BN (P-6m2), ε_[11-20] = +0.5%, uniaxial; GFN1-xTB (tight binding) (remark: without LO-TO splitting); maximum zone-center phonon frequency (no LO-TO splitting) 1249 cm-1; vs experiment: unstrained BN (hexagonal, P63/mmc): highest zone-centre phonon 1370 cm⁻¹ (Lorentz oscillator parameters from literature infrared data)